DFT results

In$_{7}$GaGeP$_{7}$ in P1, triclinic, distant dopant pair by mBEEF (remark: doubtful) → total spin moment per cell 0.342 Bohr magnetons, largest local magnetic moment (spin contribution) 0.119 Bohr magnetons
Rh2AgZn3 in Cmmm, (010) surface, 12.7 Å film by HSE → WF 4.6 eV
orthorhombic plumbous chloride by HSE → theoretical lowest direct band-gap energy E$_{dir}$ 4.069 eV; vs expt.: band gap 4.86 eV (probably a direct gap, at an unstated temperature, from optical spectra, on microcrystals embedded in NaCl)
Sc5PS4 in Immm, neutral S interstitial, 30-atom cell by MS1 → near-Fermi-level density of states (DOS, window half-width ≈ 0.4 eV) 0.412 states/eV per atom
Ga$_{2}$AlN$_{2}$P in P6$_{3}$mc, hexagonal, Si-on-P substitution, 1 of 6 replaced by PET-OMat-S (machine-learned potential) → energy of substitution 1.4 eV
Pd$_{7}$Au$_{2}$ in P$\bar{3}$1m, trigonal by HSE → near-Fermi-level density of states (DOS, window half-width ≈ 0.4 eV) 1.028 states/eV per atom
Mn3Fe8Si5 in Pm-3m, Ge substituting for Si (site 3 of 3), 10% Ge by r²SCAN → near-Fermi-level density of states (DOS, window half-width ≈ 0.4 eV) 0.539 states/eV per atom, spin polarization near the Fermi level 89.68 %, total spin moment per cell 18 Bohr magnetons, largest local magnetic moment (spin contribution) 3.015 Bohr magnetons
ZrPS in P4/nmm, tetragonal, (100) surface plane, 7.1 Å thick layer by r²SCAN → mean nearest-neighbor separation 2.572 Å, film thickness t from the outermost nuclear positions 5.752 Å, min. internuclear distance 2.429 Å
RuIr$_{2}$Co$_{2}$ in P$\bar{3}$m1, trigonal by r²SCAN → magnetic moment 0.8 μB per atom
NiAlNO in P4/nmm, tetragonal by r²SCAN → lowest Γ-point phonon frequency excluding acoustic modes (imaginary reported as negative) 110.6 cm^-1
SrAu2Ag2 in I4/mmm, (100) surface, 8.3 Å film by rev-vdW-DF2 (remark: doubtful: it includes the strain energy of another functional's geometry) → surface energy σ 1.0 J/m2
Sn$_{3}$Ge$_{5}$Si$_{4}$ in Pm, monoclinic by GFN1-xTB (tight binding) → Voigt–Reuss–Hill shear modulus 29.85 GPa, VRH Young's modulus 78.12 GPa, Voigt-Reuss-Hill Poisson ratio ν$_{VRH}$ 0.308, empirical Vickers hardness estimate 4.508 GPa
TaW7 in P-4m2, neutral H interstitial, 32-atom cell, W-rich by HSE (remark: doubtful: it includes the strain energy of another functional's geometry) → defect formation energy 0.1 eV
CrTiZrN$_{3}$ in I4mm, tetragonal by r²SCAN+rVV10 (remark: doubtful: it includes the strain energy of another functional's geometry) → formation energy per atom -1.6 eV per atom
MgAg$_{2}$SnTe$_{4}$ in I$\bar{4}$, tetragonal by HISS → theoretical max. energy gap near E$_{F}$ 1.526 eV, theoretical energy of the lowest unoccupied state relative to the highest occupied state 1.526 eV
Hf$_{2}$Ta$_{2}$WC$_{5}$ in R$\bar{3}$m, rhombohedral, Mo-on-W substitution, 1 of 4 replaced by r²SCAN → energy of substitution -0.3 eV
Ag4ZnIn2 in C2/m, (100) surface, 11.9 Å film by GGA-PBEsol → surface energy σ 0.8 J/m2
ordered Nb$_{3}$Se$_{0.5}$S$_{0.5}$ in Pm$\bar{3}$, cubic by GFN1-xTB (tight binding) → volume per atom 19 Å³ per atom
Sc2GaAlO6 in R-3 by MS0 → volume per atom 10 Å³ per atom
Zr$_{4}$RuAlC$_{2}$ in P$\bar{6}$m2, hexagonal, (11$\bar{2}$0) surface plane, 8.1 Å thick layer by DFT-LDA (remark: doubtful: it includes the strain energy of another functional's geometry) → surface energy σ 2.2 J/m2
CuPS in Pnma, orthorhombic, (010) surface plane, 3.5 Å thick layer by GGA-PBEsol → conduction band minimum below the vacuum level 4.0 eV
CaNi$_{2}$ in P6$_{3}$/mmc, hexagonal, (10$\bar{1}$0) surface plane, 4.3 Å thick layer by HSE (remark: doubtful: it includes the strain energy of another functional's geometry) → surface energy σ 0.5 J/m2
In$_{2}$HfCl$_{2}$Br$_{4}$ in C2/m, monoclinic by HSE → volume per atom 33 Å³ per atom
VCr$_{2}$Mn in F$\bar{4}$3m, cubic by GGA-PBEsol → near-Fermi-level density of states (DOS, window half-width ≈ 0.2 eV) 0.617 states/eV per atom, avg. Fermi velocity v$_{F}$ 2.660 10⁵ m/s, Voigt–Reuss–Hill shear modulus 127.1 GPa, VRH Young's modulus 329.4 GPa, C11 523.5 GPa, C12 140.8 GPa